orthorhombic ZnLa2S4 [Pnma] by r2SCAN+rVV10 => magnetic moment 0.00 μB/atom
Mn4Ni3Cu8Au [Amm2] by r2SCAN meta-GGA => magnetic moment 0.00 μB/atom
Fe6Ta4O19 [P-31m] by r2SCAN meta-GGA => magnetic moment 0.00 μB/atom
ScHf3N5 [Cmcm] by r2SCAN meta-GGA => magnetic moment 0.00 μB/atom
triclinic Au4YP2F [P1] by r2SCAN+rVV10 => magnetic moment 0.00 μB/atom
orthorhombic PdMgY2O5 [Pna2_1] by r2SCAN meta-GGA => magnetic moment 0.00 μB/atom
orthorhombic GaTi4B6 [Cmmm] by DFT (PBEsol) => magnetic moment 0.00 μB/atom
orthorhombic Al4CoY [Cmcm] by r2SCAN meta-GGA => magnetic moment 0.00 μB/atom
rhombohedral RuCa3 [R-3c] by r2SCAN meta-GGA => magnetic moment 0.00 μB/atom
orthorhombic NbF3 [Ibam] by r2SCAN meta-GGA => magnetic moment 0.00 μB/atom
orthorhombic Be2SiON2 [Pmc2_1] by r2SCAN meta-GGA => magnetic moment 0.00 μB/atom
rhombohedral Zn2Mg3O5 [R-3m] by r2SCAN meta-GGA => magnetic moment 0.00 μB/atom
triclinic CuTiO5Te [P-1] by r2SCAN+rVV10 => magnetic moment 0.00 μB/atom
orthorhombic MnGdO3 [Pnma] by r2SCAN+U => magnetic moment 0.60 μB/atom
Mn2FeF6 [P42/mnm] by r2SCAN+U => magnetic moment 0.00 μB/atom
rhombohedral CrDyO3 [R3c] by r2SCAN+U (remark: 4f moments left out) => magnetic moment 0.00 μB/atom
cubic perovskite FeSrO3 by r2SCAN meta-GGA => magnetic moment 0.79 μB/atom; vs lab value: saturation moment per atom = 0.7 μB (in a saturating field, 4 K, pulsed-field magnetization along [111])
tetragonal Mn5Nb4Li6H30 [I-4] by r2SCAN meta-GGA => magnetic moment 0.00 μB/atom
tetragonal GaMn2PaGe [I4mm] by r2SCAN meta-GGA => magnetic moment 0.00 μB/atom
monoclinic InNiTlI6 [C2/c] by r2SCAN+U => magnetic moment 0.00 μB/atom
Ag5Au3Si2 [P21/m] by r2SCAN meta-GGA => magnetic moment 0.00 μB/atom
monoclinic GaLuO [P2_1/c] by r2SCAN meta-GGA => magnetic moment 0.00 μB/atom
Mn2Ga6P [P3m1] by r2SCAN meta-GGA (remark: the magnetic order is undecided) => magnetic moment 0.39 μB/atom
monoclinic CaCl2F8 [C2/m] by r2SCAN meta-GGA => magnetic moment 0.00 μB/atom
trigonal FeCu2Lu3O7 [P3m1] by r2SCAN+U => magnetic moment 0.00 μB/atom
orthorhombic HgNaAs [Pnma] by r2SCAN+rVV10 => magnetic moment 0.00 μB/atom
orthorhombic Y2Ba2S5 [Pbam] by r2SCAN meta-GGA => magnetic moment 0.00 μB/atom
Al2Ti3O5 [Pmma] by r2SCAN+U => magnetic moment 0.00 μB/atom
cubic Al2CuNi3Ta2 [Pn-3m] by r2SCAN meta-GGA => magnetic moment 0.00 μB/atom
orthorhombic HfCa4As4 [P2_12_12_1] by r2SCAN meta-GGA => magnetic moment 0.00 μB/atom
trigonal In2Rh3Y [P-3m1] by r2SCAN meta-GGA => magnetic moment 0.00 μB/atom
tetragonal InMg4PSe4 [I4/mmm] by r2SCAN+rVV10 => magnetic moment 0.00 μB/atom